Calculated properties

rhombohedral Ba2LaTaO6 (#148), -0.75% strain applied along the [1-100] axis / BEEF-vdW (remark: doubtful) / directional harmonic mean hole mass ⟨1/m_h*⟩⁻¹ 2.062 mₑ
BaSrFe2O6 (P4/mmm) / r2SCAN (remark: doubtful) / spin polarisation in the vicinity of the Fermi level 29.79 %
Hg2ZnS2Se (I4mm), on the lattice of Cd2ZnS2Se / PBEsol / electronic density of states near the Fermi level (within about 0.2 eV) 0.350 states/eV per atom
Hf4Mn2Fe3Co3 (C2/m) / HSE06 / computed band gap E_g 0.0 eV
Fe2Ga2Te5 (P-3m1) / LDA (remark: not the ground state; doubtful) / average volume per atom 24 Å3/atom
orthorhombic CdBe3S3Se (#38) / PBEsol / formation energy from the elements -0.8 eV atom⁻¹
cubic CsNa2Bi (#225) / MACE-MPA-0 (machine-learned potential) / modulus of rigidity (Hill average) 10.14 GPa / modulus of elasticity (Hill average) 26.14 GPa / elastic tensor component C11 36.05 GPa / elastic tensor component C12 12.88 GPa / elastic tensor component C44 9.28 GPa / Poisson's ratio (Voigt–Reuss–Hill average) 0.288
trigonal V2Ni12Si7 (#147) / r2SCAN / electronic density of states near the Fermi level (within about 0.4 eV) 0.493 states/eV per atom / spin polarisation in the vicinity of the Fermi level -5.31 % / maximum atom-resolved spin moment 2.169 μB
monoclinic AlCu5 (#10) / HSE06 / formation energy from the elements -0.1 eV atom⁻¹
Al2Ir (I41/amd) / r2SCAN / average volume per atom 16 Å3/atom
triclinic NaAg3C4N4S4 (#1) / sX-LDA / computed band gap E_g 3.7 eV
URh2Si2 (I4/mmm) / HSEsol / electronic density of states near the Fermi level (within about 0.4 eV) 0.307 states/eV per atom / maximum atom-resolved spin moment 2.114 μB [experimental value: ordered moment = 1.95 μB (ThCr2Si2 type, for U)]
NbSn4S8Se2 (P3m1), +4.5% shear strain between [11-20] and [0001] / r²SCAN+rVV10 / computed band gap E_g 0.0 eV
tetragonal ZrVCu2Pb4 (#99) / r2SCAN (remark: without LO-TO splitting) / top zone-centre optical mode 160 cm⁻¹
Mg4TiSnO8 (P-1), -1.5% biaxial strain in the (001) plane / r2SCAN / elastic strain energy 5.109 meV per atom / average in-plane normal stress (+ tensile, − compressive) -4.294 GPa
orthorhombic Ga2InAs3 (#36) / r2SCAN / crystallographic density D_x 5.395 g/cc / average distance from each atom to its closest neighbor 2.480 Å / a-axis lattice constant 4.092 Å / b 21.35 Å / length of lattice vector c 6.749 Å / average of the 4 shortest interatomic distances from the In site 2.616 Å
PbGeTeO6 (P-6c2), on the lattice of BaGeTeO6 / r2SCAN / average distance from each atom to its closest neighbor 2.005 Å / average of the 6 shortest interatomic distances from the Pb site 2.667 Å
Ca2LaRuO6 (C2/m) / r2SCAN / average volume per atom 14 Å3/atom
Ta2O5 (C2/m), at 6 GPa / TM / computed direct gap E_g,dir 2.224 eV [experimental value: Ta2O5 (Amm2) at ambient pressure: band gap = 4.0 eV (powder, diffuse reflectance)]
orthorhombic Sr3In2SnGe (#44) / r2SCAN / electronic density of states near the Fermi level (within about 0.2 eV) 0.272 states/eV per atom
hexagonal ZrRuSi (#189) / HISS+SOC / electronic density of states near the Fermi level (within about 0.2 eV) 0.312 states/eV per atom
monoclinic Zr2ReTe6 (#12) / HSE06 (remark: doubtful) / magnetic moment 0.2 μB per atom
tetragonal Ti2Ag5 (#139) / WC (remark: doubtful: it includes the strain energy of another functional's geometry) / formation energy from the elements 0.0 eV atom⁻¹
hexagonal Cs3Cl2Br (#187), +0.8% strain applied along the [0001] axis / PBEsol / static ε_r 6
orthorhombic Ga2AlN2P (#44), (010) biaxial strain, ε = -0.5% / LDA (remark: doubtful: the gap is so narrow that the bands may be crossed or inverted) / computed band gap E_g 0.1 eV
monoclinic KLaRu2O6 (#12) / TASK / magnetic moment 0.4 μB per atom
monoclinic HfZrGe2O8 (#6) / HSE06 / computed direct gap E_g,dir 5.812 eV
L10 AuCu, (100) biaxial strain, ε = -1.5% / HSE06 / average volume per atom 15 Å3/atom [experimental value: unstrained AuCu (P4/mmm): volume = 14.39 Å³/atom (diffraction)]
cubic NaAg2AlF6 (#225) / HSE06 / formation energy from the elements -2.5 eV atom⁻¹
monoclinic Mg2ZnHgTe4 (#6) / PBEsol / average volume per atom 32 Å3/atom
Zr3N4 (R-3m) / PET-OMat-S (machine-learned potential) / formation energy from the elements -1.6 eV atom⁻¹
monoclinic Co3Cu7 (#8) / SevenNet-l3i5 (machine-learned potential) / bulk modulus B_0 197 GPa